Calculations on Mg2Zn4S5Te (P3) with r²SCAN yield a lattice constant a of 6.875 Å, a lattice constant c of 6.424 Å, a density of 3.777 g/cm³ and a mean distance to the nearest neighbour of 2.383 Å.

Calculations on CsGaTe2 (Ama2) with HSE yield a lattice constant a of 6.850 Å, a lattice constant b of 14.06 Å, a lattice constant c of 8.029 Å, a density of 3.932 g/cm³, a mean distance to the nearest neighbour of 2.947 Å and a shortest distance from Ga to its first shell of neighbours of 2.624 Å.

Calculations on ordered Ga0.25Al0.75P0.5As0.5 (Amm2) (biaxial ε∥ = -0.8%, (010) plane) with HSE yield a lattice constant a of 3.914 Å, a lattice constant b of 7.924 Å, a lattice constant c of 11.06 Å, a density of 3.510 g/cm³, a mean distance to the nearest neighbour of 2.390 Å and a shortest distance from Ga to its first shell of neighbours of 2.379 Å.

Calculations on AgBaMg2Si (I4mm) (biaxial ε∥ = +1%, (001) plane) with r²SCAN yield a lattice constant a of 4.622 Å, a lattice constant c of 11.89 Å, a density of 4.209 g/cm³, a mean distance to the nearest neighbour of 2.873 Å, a shortest distance from Mg to its first shell of neighbours of 2.776 Å and a longest distance from Mg to its first shell of neighbours of 2.903 Å.

With r²SCAN, we obtain for Ti8FeCo3In4 (P1) (at 8 GPa) a lattice constant a of 6.056 Å, a lattice constant b of 6.276 Å, a lattice constant c of 7.474 Å, a density of 7.120 g/cm³, a mean distance to the nearest neighbour of 2.417 Å and a shortest distance from In to its first shell of neighbours of 2.643 Å.

With r²SCAN, we obtain for TaPd6Al (P4/mmm) a lattice constant a of 3.910 Å, a lattice constant c of 7.795 Å, a density of 11.79 g/cm³, a mean distance to the nearest neighbour of 2.755 Å, a shortest distance from Ta to its first shell of neighbours of 2.751 Å and a longest distance from Ta to its first shell of neighbours of 2.765 Å.

Experimentally, O2Si (C2/c) has a = 7.143, c = 12.36 Å (coesite, 296 K, monoclinic setting with gamma = 120 deg, X-ray diffraction, on the paper's own axes) and a density of 2270 kg/m³, or 2.27 g/cm³ (α tridymite). Calculations on coesite (O2Si) with HSE yield a lattice constant a of 7.193 Å, a lattice constant b of 12.43 Å, a lattice constant c of 7.178 Å, a density of 2.870 g/cm³, a mean distance to the nearest neighbour of 1.611 Å and a β of the conventional cell of 119.9 °.

Calculations on C2Si3 (I-4m2) with GGA-PBEsol yield a lattice constant a of 2.881 Å, a lattice constant c of 27.84 Å, a density of 3.111 g/cm³ and a mean distance to the nearest neighbour of 1.901 Å.

As measured, MgAlB4 (P6/mmm) has a = 3.044, c = 6.712 Å (16 K, synchrotron X-ray powder diffraction). Calculations on MgAlB4 (P6/mmm) with r²SCAN yield a lattice constant a of 3.029 Å, a lattice constant c of 6.707 Å, a density of 2.946 g/cm³ and a mean distance to the nearest neighbour of 1.974 Å.

Calculations on FeIr2 (Fmmm) with GGA-PBEsol yield a lattice constant a of 3.789 Å, a lattice constant b of 3.790 Å, a lattice constant c of 10.89 Å, a density of 18.69 g/cm³ and a mean distance to the nearest neighbour of 2.577 Å.

With GGA-PBEsol, we obtain for ordered MgZnSi0.5Ge0.5O4 (Cm) (at 16 GPa) a lattice constant a of 10.15 Å, a lattice constant b of 5.695 Å, a lattice constant c of 6.115 Å, a density of 4.945 g/cm³, a mean distance to the nearest neighbour of 1.771 Å and a shortest distance from Mg to its first shell of neighbours of 1.870 Å.

Calculations on Ga5Ni2RhRu2 (R-3m) (+1% axial strain in the [0001] direction) with r²SCAN yield a lattice constant a of 4.165 Å, a lattice constant c of 25.98 Å, a density of 9.841 g/cm³, a mean distance to the nearest neighbour of 2.525 Å, a shortest distance from Ga to its first shell of neighbours of 2.499 Å and a longest distance from Ga to its first shell of neighbours of 3.000 Å.